* zinc-blende GaP (space group F-43m), +1.5% biaxial strain in the (001) plane, other dimensions held: rSCAN (remark: doubtful: the k-points may have missed a band edge, or a crossing of bands) electron effective mass 0.31 electron masses; vs experimental value: GaP (F-43m): electron mass 0.25 m_e (n-type, cyclotron mass, B along [100], pulsed-field cyclotron resonance)
* InP, biaxially strained by +1.5% in the (111) plane: GFN1-xTB (tight binding) volume 27 Å³ per atom; vs experimental value: unstrained InP (F-43m): volume 25.03 Å³/atom (diffraction)
* rhombohedral ZrHfC (space group R3m, no. 160): DFT (PBEsol) lowest optical phonon at the zone centre (negative if imaginary) 167.4 cm⁻¹, resistivity from phonons at 300 K (in the basal plane) 19.19 μΩ cm, resistivity from phonons at 300 K (along c) 33.13 μΩ cm, electron-phonon coupling constant λ 0.314, electrons' mean free path at 300 K 7.224 nm
* cubic AlN (space group F-43m, no. 216): DFT (PBE) Poisson's ratio (Hill average) 0.243, longitudinal speed of sound in a polycrystal 10.54 km/s, transverse speed of sound in a polycrystal 6.145 km/s, elastic Debye temperature 922.2 K; vs experimental value: AlN (P63mc): Poisson's ratio 0.24 (ceramic, substrate material), longitudinal speed of sound 10.4 km/s, transverse speed of sound 6280 m/s (ceramic); AlN (wurtzite, P63mc): Debye temperature 950 K (0 K, calorimetric)
* trigonal InGa2P2As (space group P3m1, no. 156): PET-OMat-S (machine-learned potential) shear modulus (Hill average) 36.10 GPa, Young's modulus (Hill average) 90.88 GPa, elastic constant C11 115.3 GPa, elastic constant C12 38.11 GPa, elastic constant C13 32.18 GPa, elastic constant C33 129.4 GPa
* B2 PdCu: DFT (PBEsol) mean Fermi velocity 3.686 10⁵ m/s, Drude plasma energy (mean over directions) 5.974 eV, resistivity times mean free path, ρλ (mean over directions) 8.475 10⁻¹⁶ Ω m²
* double perovskite Ba2ZnWO6, at p = 2 GPa: DFT (PBEsol) lattice constant a 8.053 Å, density 7.882 g/cm³, mean distance to the nearest neighbour 2.128 Å, shortest distance from W to its first shell of neighbours 1.926 Å, longest distance from W to its first shell of neighbours 1.926 Å, change in volume -1.321 %; vs experimental value: Ba2ZnWO6 (Fm-3m) at ambient pressure: a = 8.122 Å (experimental value quoted from Iwakura et al.)
* orthorhombic WMoC2 (space group Imm2, no. 44): SevenNet-0 (machine-learned potential) formation energy -0.1 eV per atom